formula  space group  system  theory  remark  result  experiment
delafossite ScCuO2  No. 166  Gd_Sc, 1/7 substitution  HSE  -  total magnetization of the cell 7 μ_B; maximum local spin moment 6.920 μ_B  -
wolframite-type ScTaO4  P2/c  Se substituting for Sc, 1 in 4  HSE  doubtful: the result may have an error that comes from the set-up or the analysis  maximum local spin moment 0.273 μ_B  -
CsAuC2  No. 123  (1 1 0) slab, 10.0 Å thick film  HSEsol  -  E_vac − E_CBM 2.44 eV  -
ScNbGe  No. 129  (0 0 1) slab, 14.8 Å thick film  HSE  -  computed electronic band gap 0.00 eV  -
LaZn2As2  No. 164  -  GGA-PBEsol  -  lowest optical phonon frequency at Γ (imaginary shown as negative) 75.88 cm⁻¹  -
ZrSn2Se6  P-31c  -  HSE  doubtful: it includes the strain energy of another functional's geometry  formation energy per atom -0.69 eV per atom  -
MnRh3Ga2  No. 164  neutral Mn_Rh (next to 6 Ga and 2 Mn), 36-atom host supercell, chemical potentials taken from the elemental phases  HSE  doubtful: it includes the strain energy of another functional's geometry  formation energy 1.67 eV  -
Mg7InSn2  No. 139  (1 0 0) slab, 9.6 Å thick film  GGA-PBEsol  -  density of states N(E) averaged over approximately EF ± 0.2 eV 0.324 states/eV per atom  -
Y4Ag4SeS3Te4  Pm  -  GGA-PBEsol  -  hole effective mass (harmonic mean over directions) 0.739 m_0; shear modulus (VRH average) 18.66 GPa; polycrystalline Young's modulus (Hill) 51.03 GPa; ω_max(Γ) of the simulation cell 290.6 cm⁻¹; mixing enthalpy with respect to R-3m YAgSeTe and R-3m YAgSTe 3.616 meV atom⁻¹; VRH Poisson's ratio 0.368  -
YbAgGe  No. 189  -  GGA-PBEsol  -  average volume per atom 19.9 A^3/atom  volume = 19.81 Å³/atom (diffraction)
WMo  No. 129  (1 0 0) slab, 6.7 Å thick film  EAM (force field)  -  surface energy σ 2.37 J/m2  -
ZrRhAs  No. 216  -  RS-DDH  -  computed largest energy gap near the Fermi level 1.605 eV; computed energy gap between occupied and unoccupied states 1.605 eV  -
ScPdNiGa  No. 216  (1 1 0) slab, 4.3 Å thick film  r²SCAN  -  density of states N(E) averaged over approximately EF ± 0.2 eV 0.590 states/eV per atom  -
In2S2Se  No. 166  -  MACE-MPA-0+D3(BJ) (machine-learned potential)  without LO-TO splitting  highest-frequency Γ mode without LO–TO splitting 276 cm⁻¹  -
Mg2NbN3  No. 15  -  MS1  -  electron effective mass 0.64 m_0  -
WC-type RuB  -  Pb_Ru, 1/18 substitution  r²SCAN  -  cell parameter a 2.912 angstrom; lattice constant c 2.828 angstrom; ⟨d⟩ from the doped site to its 6 NNs 2.428 angstrom; relative change in volume per atom 3.313 %  -
CaMg4Rh  No. 51  Cd_Mg (6-fold site), 1/16 substitution  GGA-PBEsol  -  substitutional energy -0.12 eV  -
Ba3FeSn2O9  No. 164  neutral V_Ba (site 1 of 2), periodic cell with 30 atoms  SOGGA  -  density of states N(E) averaged over approximately EF ± 0.4 eV 0.319 states/eV per atom; spin polarisation in the vicinity of the Fermi level -2.56 %; total magnetization of the cell 6.612 μ_B; maximum local spin moment 2.476 μ_B  -
Sc2Mn2O7  No. 227  Bi_Mn, 1/8 substitution  PBEsol+DMFT  -  highest long-lived on-site d-electron moment in the paramagnetic (PM) phase 2.997 μ_B; largest instantaneous d-shell magnetic moment 3.187 μ_B  -
InSiO3  P-31m  (11-20) surface, 4.8 Å film  r²SCAN  -  computed electronic band gap 2.95 eV  -
KICl2  No. 166  -  M05-2X  -  computed largest energy gap near the Fermi level 6.314 eV; computed energy gap between occupied and unoccupied states 6.314 eV  -
SrAuZn3  No. 107  (1 0 0) slab, 8.5 Å thick film  HSE  -  E_vac − EF 3.31 eV  -
B2 PdAl  No. 221  Zr_Pd, 1/16 substitution  SevenNet-0 (machine-learned potential)  -  substitutional energy 1.08 eV  -
SnGe3Te4  No. 6  B_Ge (site 2 of 3), 1/12 substitution  DD-RSH-CAM  -  total magnetization of the cell 1 μ_B; maximum local spin moment 0.239 μ_B  -